r2SCAN+DMFT at 600 K, paramagnetic gives orthorhombic MnVO4 (Cmcm) (double counting: following, bands: r2scan, kelvin: 600) a PM-phase electronic gap within DMFT of 1.25 eV, a largest PM-state long-lived site magnetic moment along one axis calculated with DMFT of 3.82 μB and a largest instantaneous local magnetic moment along one axis from DMFT of 3.90 μB. r2SCAN+DMFT at 600 K, paramagnetic predicts that orthorhombic NaV2O5 (Pmmn) has a PM-phase electronic gap within DMFT of 0.0 eV. Measurements on it find an optical gap of 0.9 eV (single crystal, 300 K, ellipsometry). PBEsol+DMFT at 600 K with no 4f levels on trivalent Ce, paramagnetic predicts that Chevrel phase CeMo6S8 has a PM-phase electronic gap within DMFT of 0.0 eV, a DFT+DMFT mass enhancement factor of 1.10, a Sommerfeld parameter γ per f.u. in dynamical mean-field theory (DMFT) of 15.5 mJ/(mol K²), a largest instantaneous local magnetic moment along one axis from DMFT of 1.70 μB and a largest PM-state long-lived site magnetic moment along one axis calculated with DMFT of 0.10 μB. r2SCAN+DMFT at 600 K, paramagnetic predicts that orthorhombic NiVO4 (Cmcm) (double counting: following, bands: r2scan, kelvin: 600) has a PM-phase electronic gap within DMFT of 0.0 eV, a largest PM-state long-lived site magnetic moment along one axis calculated with DMFT of 0.90 μB and a largest instantaneous local magnetic moment along one axis from DMFT of 1.39 μB. r2SCAN+DMFT at 600 K, paramagnetic gives orthorhombic Ni5GeO4(BO3)2 (Pnma) (double counting: following, bands: r2scan, kelvin: 600) a PM-phase electronic gap within DMFT of 4.7 eV, a largest PM-state long-lived site magnetic moment along one axis calculated with DMFT of 1.89 μB and a largest instantaneous local magnetic moment along one axis from DMFT of 1.92 μB. PBEsol+DMFT at 600 K, paramagnetic predicts that tetragonal CoGa2O4 (cobalt gallate) (P4122) (double counting: following, bands: pbesol, kelvin: 600) has a PM-phase electronic gap within DMFT of 2.76 eV, a largest PM-state long-lived site magnetic moment along one axis calculated with DMFT of 2.87 μB and a largest instantaneous local magnetic moment along one axis from DMFT of 2.89 μB. When CoGa2O4 (spinel, Fd-3m) is measured, the optical gap is 3.55 eV (single crystal, ellipsometry). PBEsol+DMFT at 600 K, paramagnetic predicts that hexagonal Ba3CaRu2O9 (P63/mmc) (double counting: following, bands: pbesol, kelvin: 600) has a PM-phase electronic gap within DMFT of 0.39 eV, a largest PM-state long-lived site magnetic moment along one axis calculated with DMFT of 2.18 μB and a largest instantaneous local magnetic moment along one axis from DMFT of 2.54 μB.